LiCuCl2(11-20) surface in P3m1, No. 156, thickness t = 5.8 Å | PBE+D3 | calculated minimum direct band gap: 2.534 eV
α-GeSe in Pnma, sheet, 3 layers | GLLB-SC | calculated minimum direct band gap: 1.681 eV [measured: GeSe (Pnma): smallest direct gap = 1.52 eV (nanostructure, 4 layers, diffuse reflectance)]
Pb3SSeTe(11-20) surface in P3m1, No. 156, thickness t = 8.7 Å | r2SCAN meta-GGA | calculated minimum direct band gap: 1.421 eV
vacancy-ordered double perovskite Rb2TiCl6 in Fm-3m, (111) surface, 17.7 Å film | HSE06 hybrid DFT | calculated minimum direct band gap: 3.567 eV
SnSSe in P63mc, No. 186, ultrathin sheet, 4-layer | optB86b-vdW | calculated minimum direct band gap: 0.818 eV
T2-MgAl2C2 in P-3m1, (10-11) surface, 10.5 Å film | HSE06@PBE | calculated minimum direct band gap: 2.531 eV
ordered Sn0.5Ge0.5Bi2Se4 in Cm, No. 8, ultrathin sheet, 1L | HSEsol | calculated minimum direct band gap: 0.478 eV
ordered Hf0.5Zr0.5O2(010) surface in Pc, No. 7, thickness t = 10.6 Å | DFT (PBE) | calculated minimum direct band gap: 3.997 eV
Sn3ZnO4 in Pmm2, No. 25, ultrathin sheet, 3-layer | DFT-LDA | calculated minimum direct band gap: 1.411 eV
RbO3Cl in R3m, No. 160 | GLLB-SC | calculated minimum direct band gap: 8.127 eV
Hf2N2O in C2/m, No. 12 | PBE0+D3(BJ) | calculated minimum direct band gap: 4.107 eV
Li2SnF6(10-10) surface in P-31m, No. 162, thickness t = 8.7 Å | HSE06 hybrid DFT | calculated minimum direct band gap: 7.945 eV
α-SnO in P4/nmm, sheet, 3 layers | PBEsol+D3(BJ) | calculated minimum direct band gap: 1.862 eV [measured: bulk SnO (P4/nmm): smallest direct gap = 2.27 eV]
coccinite (HgI2) | HSE06 hybrid DFT | calculated minimum direct band gap: 1.969 eV [measured: band gap = 2.13 eV (tetragonal, 298 K)]
RbLiS in P4/nmm, No. 129 | DFT (PBE) | calculated minimum direct band gap: 3.073 eV
Ga3Al2Sb5, (11-20) film, about 9 Å thick ({110} on the underlying cubic axes), with Bi for the outermost Sb | HSE06@PBE | calculated minimum direct band gap: 1.284 eV
GeO2, thin (001)-oriented layer, with a thickness of about 7 Å | r2SCAN meta-GGA | calculated minimum direct band gap: 1.149 eV
HgZnSSe in P3m1, (11-20) surface, 8.0 Å film | HSEsol | calculated minimum direct band gap: 2.131 eV
AlN(001) surface in Fm-3m, No. 225, thickness t = 14.2 Å | HSE06@PBE | calculated minimum direct band gap: 4.442 eV [measured: AlN (F-43m): smallest direct gap = 5.93 eV (film, spectroscopic ellipsometry)]
alpha-As2Se3, ultrathin sheet, 3-layer | r2SCAN+rVV10 | calculated minimum direct band gap: 1.940 eV [measured: bulk As2Se3 (phase not stated): smallest direct gap = 2.2 eV (single crystal, optical absorption and photoconduction)]
Ga2AlP3 in I-4m2, (100) surface, 3.9 Å film | HSE06@PBE | calculated minimum direct band gap: 2.914 eV
RbKCl2 in P4/mmm, (110) surface, 13.1 Å film | HSE06@PBE | calculated minimum direct band gap: 6.006 eV
Ga2Se3 in P6122, No. 178 | HSE06@PBE | calculated minimum direct band gap: 2.037 eV [measured: Ga2Se3 (α, sphalerite, F-43m): smallest direct gap = 2.1 eV]
ordered W0.5Mo0.5SSe in Cm, No. 8, ultrathin sheet, 5-layer | r2SCAN meta-GGA | calculated minimum direct band gap: 1.488 eV [measured: W0.5Mo0.5SSe (alloy, P63/mmc): optical gap = 1.74 eV (nanostructure, UV-Vis absorbance)]
Ba2CaB2O6(100) surface in C2/m, No. 12, thickness t = 12.6 Å | DFT (PBEsol) | calculated minimum direct band gap: 3.110 eV
rock-salt AgCl(110) surface in Fm-3m, No. 225, thickness t = 9.6 Å | HSE06 hybrid DFT | calculated minimum direct band gap: 2.491 eV [measured: bulk AgCl (Fm-3m): smallest direct gap = 5.15 eV (single crystal, direct transition at zone centre)]
InAlO3(10-10) surface in P63/mmc, No. 194, thickness t = 8.5 Å | PBE+D3(BJ) | calculated minimum direct band gap: 1.574 eV
RbO(100) surface in Immm, No. 71, thickness t = 10.4 Å | TPSS | calculated minimum direct band gap: 1.094 eV
Al2PSb in P3m1, (11-20) surface, 12.3 Å film | HSE06@PBE | calculated minimum direct band gap: 1.500 eV
Ge2N2O(010) surface in Cmc21, No. 36, thickness t = 11.6 Å | HSE06@PBE | calculated minimum direct band gap: 3.057 eV
ordered Si0.5Ge0.5(11-20) surface in R-3m, No. 166, H-terminated 3.9 Å slab | rSCAN | calculated minimum direct band gap: 2.380 eV
Ga3AlN3P in Cm, (010) surface, 8.3 Å film | HSE06 hybrid DFT | calculated minimum direct band gap: 2.296 eV